First-principles data

MACE-MPA-0+D3(BJ) (machine-learned potential) run on trigonal ordered Zr0.5Ti0.5S2 [P-3m1] finished: lowest optical phonon at the zone centre (negative if imaginary) = 26.85 cm⁻¹
MACE-MPA-0 (machine-learned potential) run on monoclinic ScInO3 [C2/m] finished: shear modulus (Hill average) = 43.38 GPa, Young's modulus (Hill average) = 118.2 GPa
LDA run on trigonal Pb3S2Se [P-3m1] finished: formation energy = -0.6 eV per atom
LDA run on La3TiBi2O9 [Cmmm] finished: density of states within about 0.4 eV of the Fermi level = 0.882 states/eV per atom
rev-vdW-DF2 run on cubic lithium hydride [Fm-3m], +1% biaxial strain in the (001) plane finished: energy relative to the unstrained cell = 0.225 meV/atom, mean in-plane stress, positive in tension = 0.867 GPa
CHGNet 0.3.0 (machine-learned potential) run on monoclinic NiAlF5 [C2/m], +0.8% biaxial strain in the (001) plane finished: energy relative to the unstrained cell = 1.005 meV/atom, mean in-plane stress, positive in tension = 1.760 GPa
GFN1-xTB (tight binding) run on trigonal ordered Ga0.5Al0.5As [P3m1], -2% biaxial strain in the (0001) plane finished: lowest optical phonon at the zone centre (negative if imaginary) = 40.06 cm⁻¹
PBEsol run on GeSi5N8 [R-3m], at 9 GPa finished: volume = 8 Å³ per atom
GW (G0W0 from PBE) run on rock-salt boron nitride finished: computed band gap = 1.7 eV; vs expt.: BN (hexagonal, P63/mmc): band gap 5.8 eV (298 K)
PET-OMAD-S (machine-learned potential) run on orthorhombic TiWO5 [Amm2], +2.4% biaxial strain in the (001) plane finished: energy relative to the unstrained cell = 22.51 meV/atom, mean in-plane stress, positive in tension = 11.09 GPa
LDA run on monoclinic ordered GaP0.5As0.5 [Pm] finished: electron effective mass = 0.08 electron masses
MACE-MPA-0 (machine-learned potential) run on tetragonal Fe2Pt3Ni3 [P4mm], -1% uniaxial strain along [001] finished: volume = 13 Å³ per atom
AM05 run on AuInAl [F-43m] finished: computed band gap = 0.0 eV
MACE-MPA-0 (machine-learned potential) run on rhombohedral MnPbSTe [R3m] (remark: not the ground state; doubtful: it relaxed to a cell whose proportions differ from the given one's by over 8%) finished: elastic constant C11 = 38.91 GPa, elastic constant C12 = 28.42 GPa, elastic constant C13 = 35.83 GPa, elastic constant C33 = 57.25 GPa, elastic constant C44 = -1.12 GPa
HSE06@PBE run on hexagonal LiCaP [P-62m] finished: computed smallest direct gap = 2.350 eV
rev-vdW-DF2 run on 1T-tantalum(IV) selenide (remark: without LO-TO splitting) finished: highest zone-center phonon = 262 cm⁻¹
rigid-ion Morse (force field) run on orthorhombic ordered Ba0.5Sr0.5O [Imma], P-1 order finished: energy relative to the R-3m order = 14.90 meV/atom
LDA run on orthorhombic Sr2BiTaO6 [Pmm2] finished: computed band gap = 1.7 eV
PET-MAD-S 1.6 (machine-learned potential) run on In2Ga3AlAs6 [P3m1] finished: volume = 25 Å³ per atom
PET-MAD-S 1.6 (machine-learned potential) run on cubic cesium silicofluoride [Fm-3m] finished: volume = 19 Å³ per atom; vs expt.: volume 19.52 Å³/atom (diffraction)
PBEsol run on orthorhombic TiPdSi2 [Pmn21], +3% uniaxial strain along [100] finished: density of states within about 0.2 eV of the Fermi level = 0.456 states/eV per atom
PET-MAD-S 1.6 (machine-learned potential) run on tetragonal TaPdGe [P4/nmm] finished: bulk modulus = 153 GPa
PBEsol run on BaCaHfZrO6 [Pmmm], at 3 GPa finished: lattice constant a = 4.100 Å, lattice constant b = 5.804 Å, lattice constant c = 5.809 Å, density = 6.524 g/cm³, mean distance to the nearest neighbour = 2.214 Å, shortest distance from Hf to its first shell of neighbours = 2.043 Å
MS2 run on ZrPtSe4, free-standing 2D crystal finished: electron affinity = 4.8 eV
PBEsol run on orthorhombic ScGdCuO4 [Cmcm] finished: volume = 12 Å³ per atom
PBEsol run on Y3C2Br [P-3m1] (remark: doubtful: the gap is so narrow that the bands may be crossed or inverted) finished: computed band gap = 0.1 eV
BLYP run on trigonal ordered Cd0.25Zn0.75O [P3m1] (remark: doubtful: it includes the strain energy of another functional's geometry) finished: formation energy = -1.6 eV per atom
SevenNet-0 (machine-learned potential) run on rhombohedral InGaAl2O6 [R3], -0.75% biaxial strain in the (0001) plane finished: energy relative to the unstrained cell = 1.491 meV/atom, mean in-plane stress, positive in tension = -3.201 GPa
GFN1-xTB (tight binding) run on W2MoReS8 [Pmm2] (remark: doubtful: it relaxed to a cell whose proportions differ from the given one's by over 8%) finished: computed band gap = 0.0 eV
r²SCAN run on B1 hafnium(III) nitride finished: density of states within about 0.2 eV of the Fermi level = 0.296 states/eV per atom, mean Fermi velocity = 11.10 10⁵ m/s, shear modulus (Hill average) = 172.3 GPa, Young's modulus (Hill average) = 431.9 GPa, elastic constant C11 = 633.2 GPa, elastic constant C12 = 121.5 GPa; vs expt.: shear modulus 202 GPa (cubic), Young's modulus 464 GPa (NaCl type), C11 679 GPa (295 K, neutron scattering), C12 119 GPa (rock salt)
PBEsol run on Zn6SeTe5 [P3m1], +2% uniaxial strain along [1-100], other dimensions held finished: hole mass (harmonic mean over directions) = 0.209 m_e, energy relative to the unstrained cell = 2.598 meV/atom, uniaxial stress, positive in tension = 1.656 GPa
PBE run on tetragonal ordered Rb0.5K0.5Cl [P4/mmm], -1.6% uniaxial strain along [001] finished: energy relative to the unstrained cell = 1.176 meV/atom, uniaxial stress, positive in tension = -0.696 GPa